Simulation summary

1. Zr₂Co₂Au (space group P4/mbm): PBEsol lowest optical phonon frequency at Γ (imaginary shown as negative) 78.62 cm⁻¹
2. LaYAgCu, (110) film, thickness t ≈ 8 Å: MS1 DOS within ~0.2 eV of EF 0.823 states/eV per atom
3. Ag₂Cu₇ (space group Immm), (110) slab, t_film = 8.4 Å: LDA calculated band gap 0.00 eV
4. Zn2GeSiN4 (space group Pm), neutral N-on-Zn antisite (4-fold site), 32-atom cell, from the pure elements: HSE06 formation enthalpy 5.22 eV
5. ZrSn₃Se₈ (space group P2/m): r2SCAN+D3(BJ)-ATM cell volume per atom 26.6 Å3/atom
6. Fe₅Ni₆Ge, (001) film, ca. 10 Å thick, in the ordered crystal's own setting, outermost Fe sites occupied by Cr: PBEsol net magnetization 1.38 μB per atom
7. Co₂CuAgAl₄ (space group C222): EAM (force field) (remark: doubtful: it relaxed to a cell whose proportions differ from the given one's by over 8%) transverse wave speed cT in a polycrystalline solid 2.774 km/s, elastic Debye temperature θD 377.3 K
8. InHBr (space group C2/m), (001) slab, t_film = 4.5 Å: HSE03 calculated band gap 3.46 eV
9. CoPt₂Ni₄ (space group R3m): BEEF-vdW DOS within ~0.2 eV of EF 1.408 states/eV per atom, DOS spin polarization near EF -74.15 %, largest atomic spin magnetic moment 1.834 μ_B
10. Sc12In3Sn (space group P4/mmm), Si substituting for In (site 1 of 2), 1 in 6: r²SCAN (remark: doubtful: the average over energy may be far from the value at the Fermi level itself, and can even change the other way) DOS within ~0.4 eV of EF 1.441 states/eV per atom
11. GdMn₂Si₂ (space group I4/mmm), (100) slab, t_film = 7.7 Å: r²SCAN net magnetization 2.95 μB per atom
12. Ba3In2O6 (space group I4/mmm): MACE-MPA-0 (machine-learned potential) cell volume per atom 18.1 Å3/atom [observed: volume 17.33 Å³/atom (diffraction)]